DFT results

## Cs2PdI6 (space group I4/mmm)
r2SCAN results
ΔEf: -1.09 eV per atom

## Cd5S4Se (space group Cm)
WC results
volume: 25.6 A^3/atom

## Ba2HfZrO6 (space group P4/mmm), under uniaxial strain of +1.5% in the [001] direction
PBEsol results
strain-induced change in total energy: 2.761 meV per atom
uniaxial normal stress (compression negative): 4.172 GPa

## rock-salt InAs (space group Fm-3m), (111) biaxial strain, ε = +1.6%
SevenNet-l3i5 (machine-learned potential) results
volume: 24.2 A^3/atom
lab value: unstrained InAs (F-43m): volume = 27.79 Å³/atom (diffraction)

## AgCuS (space group Pnma)
PBE results
lattice parameter along the a axis: 8.335 Å
length of lattice vector b: 4.025 Å
c: 6.644 Å
theoretical density: 6.064 g cm⁻³
average nearest-neighbour interatomic distance: 2.330 Å
smallest first-neighbour distance of copper: 2.256 Å
lab value: AgCuS (stromeyerite, Cmcm): density = 6.26 g/cm³ (from X-ray cell)

## Co3Ag3Sn2 (space group Pmm2), (100) biaxial strain, ε = +1%
PET-OMat-S (machine-learned potential) results
strain-induced change in total energy: 0.805 meV per atom
average in-plane stress (tensile positive): 0.764 GPa

## beta-tridymite SiO2 (space group P63/mmc), at 6 GPa
r2SCAN results
remark: doubtful
orientationally averaged effective hole mass (harmonic average): 1.438 m_e

## Sr2HfGeO6 (space group Fm-3m)
MACE-MPA-0+D3(BJ) (machine-learned potential) results
polycrystalline longitudinal sound velocity: 6.699 km s⁻¹
isotropic aggregate VS: 3.882 km s⁻¹
Debye temperature from elastic wave velocities: 554.4 K